With MACE-MPA-0 (machine-learned potential), we obtain for Cd2Hg2SSe3 (P3m1) an E_f of -0.42 eV per atom. With HSE06 hybrid DFT, we obtain for SrY2O4 (Cmcm) a calculated direct band gap of 4.759 eV. Experiment gives SrY2O4 (Pnma) a band gap of 6.1 eV (vacuum-ultraviolet reflectance). With GAM, we obtain for In2Al2PSb3 (P-4m2) (remark: without LO-TO splitting) a maximum zone-center phonon frequency (no LO-TO splitting) of 315 cm^-1. Calculations on antiperovskite Ni3ZnC with DFT-LDA (remark: without LO-TO splitting) yield a maximum zone-center phonon frequency (no LO-TO splitting) of 662 cm^-1. Calculations on Ga3Al2PAs4 (R3m) (-0.8% uniaxial strain along [11-20]) with HSE06 hybrid DFT yield a cell parameter a of 3.986 Å, a cell length c of 48.91 Å, a ρ of 4.417 g/cm^3, an average nearest-neighbor distance ⟨dNN⟩ of 2.424 Å, a minimum distance from Al to its nearest neighbors of 2.440 Å and a distance from aluminum to the furthest atom in its first coordination sphere of 2.461 Å. Calculations on Mn (R-3m) with r2SCAN meta-GGA yield a volume per atom of 10.4 Å³/atom. As measured, Mn (I-43m) has a volume of 12.20 Å³/atom (diffraction). With r2SCAN meta-GGA, we obtain for ScInZnSe3 (Cmcm) (-1% biaxial strain in the (010) plane) a cell parameter a of 3.900 Å, a unit-cell edge length b of 14.63 Å, a cell length c of 10.33 Å, a ρ of 5.207 g/cm^3, an average nearest-neighbor distance ⟨dNN⟩ of 2.630 Å and a minimum distance from Se to its nearest neighbors of 2.412 Å. With SCAN, we obtain for NbMoPd (P4/nmm) an electronic DOS in a window of about ±0.2 eV centered on the Fermi energy of 0.609 states/eV per atom. With DFT (PBEsol), we obtain for CaPt3Cu2 (P6/mmm) a bulk modulus B0 of 162 GPa. With r2SCAN meta-GGA, we obtain for CoNiVSi3 (I212121) an E_f of -0.44 eV per atom. With rMS-RPBEl, we obtain for TaNbMo2 (P4/mmm) an E_f of -0.16 eV per atom. Calculations on MgLu2SiO6 (R-3) with HSE06 hybrid DFT yield a calculated VBM–CBM gap of 6.97 eV. Calculations on AgCuBi (C2/m) with HSE06 hybrid DFT (remark: without LO-TO splitting) yield a maximum zone-center phonon frequency (no LO-TO splitting) of 168 cm^-1. Calculations on NaAg3HfSe4 (P-43m) with r2SCAN meta-GGA yield a calculated direct band gap of 2.009 eV. With HSE06 hybrid DFT, we obtain for MnRuPtAl (F-43m) a C44 of 125.2 GPa, a highest spin magnetic moment among all atomic sites of 4.189 μB, a Poisson's ratio νH in the Hill approximation of 0.266, an aggregate compressional wave velocity VP of 5.510 km s⁻¹, a shear sound speed (polycrystalline) of 3.109 km s⁻¹ and a Debye temperature ΘD from the average sound velocity of 427.2 K. With PET-OMat-S (machine-learned potential), we obtain for MgZn3CdTe5 (P1) an E_f of -0.55 eV per atom. Calculations on CsK3Au2BiSb (Pm) with r2SCAN meta-GGA yield a frequency of the highest optical mode at Γ in the computed cell of 169.2 cm^-1 and an enthalpy of mixing ΔH_mix from the Pm end members CsK3Au2Sb2 and CsK3Au2Bi2 of 1.264 meV/atom. Calculations on Pb5SnTe6 (C2/m) (+0.75% biaxial strain in the (100) plane) with DFT (PBEsol) yield a strain-induced change in total energy of 0.724 meV/atom and an average in-plane stress (tensile positive) of 0.464 GPa. With DFT (PBEsol), we obtain for Mg2CdZnSe4 (P-4m2) (-2% biaxial strain in the (110) plane) a static dielectric constant ε0 of 8.7. With WC, we obtain for GaAl2BAs4 (Amm2) a calculated direct band gap of 0.319 eV. With DFT-LDA, we obtain for AlAg (Pmmn) an electronic DOS in a window of about ±0.4 eV centered on the Fermi energy of 0.242 states/eV per atom. With HSE12, we obtain for VPd (Pmma) (+0.75% uniaxial strain along [100]) a calculated VBM–CBM gap of 0.00 eV. With HSE06+D3(BJ), we obtain for 1T-NbTe2 (-1.5% uniaxial strain along [1-100], other dimensions held) an electronic DOS in a window of about ±0.2 eV centered on the Fermi energy of 0.495 states/eV per atom, a mean Fermi velocity ⟨vF⟩ of 5.954 10⁵ m/s, a strain-induced change in total energy of 2.095 meV/atom and a σ (uniaxial, tension positive) of -2.062 GPa. With r2SCAN meta-GGA, we obtain for LiBSe2 (I-42d) a directional harmonic mean hole mass ⟨1/mh*⟩⁻¹ of 0.390 m_e. Calculations on ScRh2PtB (P4/mmm) (on the lattice of ScRh2NiB) with r2SCAN meta-GGA yield a minimum optical phonon frequency ω_min at the Γ point (imaginary modes negative) of -63.83 cm^-1. Calculations on LaPdHgGa2 (I-4m2) with HSE06 hybrid DFT yield a calculated VBM–CBM gap of 0.00 eV. With DFT (PBEsol), we obtain for CdHgZn2Te2Se2 (Cm) a bulk modulus B0 of 50 GPa. With HSE06+D3(BJ), we obtain for TiSnSe4 (C2/m) (+2.4% biaxial strain in the (100) plane) an electronic DOS in a window of about ±0.2 eV centered on the Fermi energy of 0.136 states/eV per atom, a strain-induced change in total energy of 10.68 meV/atom and an average in-plane stress (tensile positive) of 2.977 GPa. Calculations on Ga4C3 (R-3m) (-0.8% biaxial strain in the (0001) plane) with HSE06 hybrid DFT yield a minimum optical phonon frequency ω_min at the Γ point (imaginary modes negative) of 102.7 cm^-1. With HISS, we obtain for In4GaPAs4 (R3m) (+1.5% biaxial strain in the (0001) plane) a calculated VBM–CBM gap of 0.85 eV. With HISS, we obtain for Hg4MgS4Se (R3m) a me* of 0.11 m_e. With optPBE-vdW, we obtain for SnMoS4 (Cm) a volume per atom of 21.6 Å³/atom.